At the HSE06@PBE level, Ga3AlO6 (Cm) (-1% uniaxial strain along [010]) shows a calculated lowest direct bandgap of 4.572 eV. As measured, Al0.5Ga1.5O3 (alloy, monoclinic beta, C2/m) has a band gap of 5.15 eV (film, XPS energy loss onset).

At the DFT-LDA level, an atomically thin sheet of GeSb2Se4 (in-plane uniaxial ε = +2%, ⊥ shortest lattice translation, other dimensions kept constant) shows an energy relative to the unstrained structure of 2.469 meV atom⁻¹ and a uniaxial stress (tension positive) of 1.955 N/m.

At the GGA-PBEsol level, Y3ScAl2N6 (Pmmm) shows a harmonic average of the effective mass of holes over crystal directions of 0.298 m0.

According to GGA-PBE, BaSrMgWO6 (F-43m) has a formation energy of -2.7 eV/atom.

According to HSE06 hybrid DFT, a sheet of WSSe (-1.5% biaxial strain in its plane) (remark: doubtful) has a conduction band minimum below the vacuum level of 3.8 eV.

At the GGA-PBE level, SrHfO3 (Imma) (-1.5% biaxial strain in the (001) plane) shows an energy relative to the unstrained structure of 6.024 meV atom⁻¹ and a mean in-plane normal stress in the tension-positive convention of -4.521 GPa.

At the GGA-PBEsol level, K2TeCl3Br3 (R3m) shows an atomic volume of 31 A^3/atom.

At the rev-vdW-DF2 level, PtPdSi2 (Pmc21) (+1% uniaxial strain along [001]) shows a calculated band gap of 0.0 eV.

According to GGA-PBE, ordered Ge0.5Si2.5N4 (Pm) (-3% [010] uniaxial strain) has a uniaxial stress σ (positive in tension) of -14.95 GPa.

At the GGA-PBEsol level, Au2O3 (Fdd2) (+0.8% [001] uniaxial strain) shows a calculated lowest direct bandgap of 1.178 eV.

At the MACE-MPA-0 (machine-learned potential) level, ordered Ga0.5Al0.5Sb (Cm) shows a formation energy of -0.2 eV/atom.

At the GGA-PBEsol level, RbSn2PCl6 (P4/mmm) shows a density of states N(E) averaged over approximately E_F ± 0.2 eV of 1.425 states/eV per atom.